DFT results

HSE06@PBE gives In₂GaAlN₄ (I4̄, No. 82) (sheared by +4.5% between the [100] and [001] axes) a calculated smallest direct gap of 1.907 eV.
PET-OMat-S (machine-learned potential) gives Ba₂ZrTiO₆ (P4/mmm, No. 123) (-0.75% isotropic strain within the (001) plane) an atomic volume of 14.0 Å^3/atom.
r2SCAN+rVV10 predicts that ordered Ta₀.₅Nb₀.₅Al₃ (C2/m, No. 12) (83% unlike-species pairs, C2/m ordering) (remark: doubtful: it includes the strain energy of another functional's geometry) has an energy relative to the C2/m ordering with 50% unlike pairs of -0.219 meV atom⁻¹.
PET-OMAD-S (machine-learned potential) predicts that Ge₃Si₈C (Cm, No. 8) (remark: without LO-TO splitting) has a maximum zone-center phonon frequency (no LO-TO splitting) of 636 cm^-1.
PET-OMat-S (machine-learned potential) predicts that CuSnSb2 (R3m) has a compression modulus of 44 GPa.
TPSS gives SnGe₂O₆ (C2, No. 5) a lowest optical-branch frequency at the BZ center (negative for an imaginary mode) of 103.7 cm^-1.
DFT-PBEsol gives Pb₂HfGeSi₂N₈ (Cm, No. 8) (same cell size and shape as Sn₂HfGeSi₂N₈) a mean nearest-neighbour distance of 1.885 angstrom and an average Pb-site bond length (6 nearest neighbors) of 2.211 angstrom.
SCAN predicts that PtGeSeTe (P4/mmm) (remark: doubtful: it includes the strain energy of another functional's geometry) has a heat of formation of -0.15 eV per atom.
SevenNet-l3i5 (machine-learned potential) gives an isolated sheet of lead(II) telluride (PbTe) (remark: without LO-TO splitting) a maximum zone-center phonon frequency (no LO-TO splitting) of 118 cm^-1.
EAM (force field) predicts that Fe₂PdPt₃Ni₂ (Cmmm, No. 65) has a Voigt–Reuss–Hill shear modulus of 54.62 GPa, an isotropic Young's modulus in the Voigt–Reuss–Hill (VRH) scheme of 150.5 GPa, a VRH Poisson's ratio of 0.378, a longitudinal acoustic velocity (polycrystalline average) of 4.313 km/s, a transverse elastic wave velocity in the polycrystal of 1.912 km/s and an elastic Debye temperature θD of 274.7 K.
rev-vdW-DF2 predicts that Bi₃SbTe₆ (R3m, No. 160) (-0.5% isotropic strain within the (0001) plane) has an atomic volume of 34.0 Å^3/atom.
Measurements on unstrained PbF2 (Fm-3m) find a volume of 17.46 Å³/atom (diffraction). DFT-PBEsol gives cubic lead(II) fluoride (-1.2% isotropic strain within the (001) plane) an atomic volume of 16.5 Å^3/atom.
PET-MAD-S 1.6 (machine-learned potential) predicts that Al₂B₄N₃Sb₃ (P3m1, No. 156) (remark: doubtful: it includes the strain energy of another functional's geometry) has a heat of formation of 0.47 eV per atom.
DFT-PBE gives Ga3NPAs (P3m1) (on the lattice of Al3NPAs) a density of states within about 0.2 eV of the Fermi energy of 0.086 states/eV per atom.
DFT-PBEsol gives Ag₂CdGeSe₄ (P1, No. 1) a heat of formation of -0.25 eV per atom.
DFT-PBEsol gives GeSSe (Cc, No. 9) an energy difference ΔE with respect to the I212121 ordered configuration of -0.105 meV atom⁻¹.